Calculated properties

crystal; symmetry; theory; maximum percentage of non-O, non-H atoms lost to dissolution or gas evolution at pH 1 from −0.7 to 0.7 V [%]; volume ratio of oxygen-containing solid products to the parent phase at its least stable potential between −0.7 and 0.7 V at pH 1; highest energy above the Pourbaix hull at pH 1 for potentials from −0.7 to 0.7 V [eV/atom]
tetragonal Cu2MoSe4; #121; a Pourbaix diagram (r²SCAN+rVV10, with tabulated energies of ions and oxides); 100; 0.0; 0.54